According to isotropic Eliashberg theory in PBEsol, tantalum gallium boride (Ta₃GaB₄) (P-6m2, #187) has a superconducting temperature by isotropic Eliashberg theory of 0.4 K. At the Boltzmann equation in PET-MAD, on a structure that the potential relaxed and DFT didn't level, lithium strontium indium fluoride (LiSrInF₆) (P-31c, #163) (temperature: 300) shows a mean lattice thermal conductivity at 300 K by the Boltzmann equation in a learned potential of 2.09 W/(m K), a lattice thermal conductivity in its best direction at 300 K by the Boltzmann equation in a learned potential of 2.13 W/(m K), a lattice thermal conductivity in its worst direction at 300 K by the Boltzmann equation in a learned potential of 2.06 W/(m K), a ratio of the best direction's lattice thermal conductivity to the worst's at 300 K by the Boltzmann equation in a learned potential of 1.03, a mean lattice thermal conductivity with one isotope of each element at 300 K by the Boltzmann equation in a learned potential of 2.09 W/(m K) and a mean width of the phonons, as a share of their frequency, at 300 K by the Boltzmann equation in a learned potential of 6.4 %. According to DFT-r2SCAN, tin niobium oxide (SnNb₂O₆) (C2/c, #15) has a computed Kane energy of the transition across the least direct gap of 0.27 eV. At the rev-vdW-DF2 level, InOI (Pmmn, #59) shows a density of 5.81 g/cm³ and an energy above competing phases of 32 meV/atom. At the DFT-HSE06 level, silver magnesium indium bromide (AgMgInBr₆) (R3, #146) shows a computed band gap of 3.1 eV. At the HSE06, on the structure from r²SCAN, of the electrons alone level, Mg₃SbN (Pm-3m, #221) shows a refractive index in HSE06 of 3.192 and a birefringence in HSE06 of 0.000. At the DFT-HSE06 level, calcium indium antimonide (Ca₅In₂Sb₆) (Pbam, #55) shows a computed band gap of 0.7 eV. In experiments on it, the band gap is 0.64 eV (orthorhombic). At the DFT-r2SCAN level, tungsten oxide (WO₃) (P6₃/m, #176) shows an electronic permittivity of 3.43, a lowest optical vibration at Γ of 37 cm⁻¹ and a highest vibration at Γ, with the longitudinal shift of 1057 cm⁻¹. In experiments on WO3 (P21/c), the electronic permittivity is 5 (300 K). At the DFT-r2SCAN level, Nowotny–Juza LiZnP shows a computed band gap of 1.6 eV. Experiment gives LiZnP (F-43m) a band gap of 2.04 eV (half-Heusler). According to DFT-r2SCAN, Mn2FeNi (P4mm) has a largest atomic moment of 3.70 μB, a magnetisation of 0.00 T, a size of the spin polarisation at Fermi level of 0.0 % and a lead of parallel spins over the best other order of -108 meV per magnetic atom. According to DFT-r2SCAN, hexagonal BaVS3 (P63/mmc) has a depth of absorption at 30.4 nm by TDDFT of 89.3 nm, a depth of absorption at 58.4 nm by TDDFT of 6.6 nm, a reflectance at 30.4 nm by TDDFT of 0.30 %, a reflectance at 58.4 nm by TDDFT of 23.2 % and a depth of absorption at 30.4 nm over that at 58.4 nm of 13.4. At the vdW-DF-cx level, tin selenide (SnSe) (Pnma, #62) shows a computed band gap of 0.0 eV. Experiment gives it a band gap of 0.86 eV (orthorhombic Pnma layered, 300 K, earlier reports).